Compound, Symmetry, System, Method, Remark, Result, measured
tetragonal Sr2Cu2CoO2S2, "I4/mmm, #139", -, r²SCAN, -, electronic density of states near the Fermi level (within about 0.4 eV) 0.135 states/eV per atom; near-EF spin polarization -68.22 %; largest local spin magnetic moment μ_spin 2.441 Bohr magnetons, "ordered moment 3.81 μB (for Co, powder neutron diffraction)"
FeAl6, Cmcm, "Si substituting for Al (site 1 of 3), 1 in 24", LDA, -, electronic density of states near the Fermi level (within about 0.4 eV) 0.342 states/eV per atom, -
Zr3Ti3CoSeS, P-6, -, BLYP, -, electronic density of states near the Fermi level (within about 0.4 eV) 0.859 states/eV per atom, -
tetragonal Ti2Rh, "I4/mmm, #139", "Mg atom occupying a Rh lattice site, 1 in 9", r2SCAN+SOC, -, electronic density of states near the Fermi level (within about 0.4 eV) 0.608 states/eV per atom, -
cubic Zr3Ag, "Pm-3n, #223", "Cd atom occupying an Ag lattice site, 1 in 8", LDA, -, electronic density of states near the Fermi level (within about 0.4 eV) 1.153 states/eV per atom, -
hexagonal Y6AlTe2, "P-62m, #189", "neutral interstitial Te, 27-atom cell", r2SCAN+SOC, -, electronic density of states near the Fermi level (within about 0.4 eV) 0.843 states/eV per atom, -
orthorhombic IrPt3B8, "Fmm2, #42", -, GGA-PBEsol, -, electronic density of states near the Fermi level (within about 0.4 eV) 0.321 states/eV per atom, -
rhombohedral LaCuO3, -, "Sb atom occupying a Cu lattice site, 1 in 8", r²SCAN, -, electronic density of states near the Fermi level (within about 0.4 eV) 0.266 states/eV per atom, -
orthorhombic Ca2PtAu, "Amm2, #38", "Na atom occupying a Ca lattice site (next to 4 Au and 3 Pt), 1 in 12", r²SCAN, -, electronic density of states near the Fermi level (within about 0.4 eV) 0.334 states/eV per atom, -
hexagonal Pt6Pd2Cu, "P-6m2, #187", -, LDA, -, electronic density of states near the Fermi level (within about 0.4 eV) 1.270 states/eV per atom, -
hexagonal Ba5Bi3, "P63/mcm, #193", -, r²SCAN, -, electronic density of states near the Fermi level (within about 0.4 eV) 0.390 states/eV per atom, -
cubic CaCu6O8, "Fm-3m, #225", -, r²SCAN, "doubtful: a missing or small moment may come from starting with too little spin, or none", electronic density of states near the Fermi level (within about 0.4 eV) 0.452 states/eV per atom, -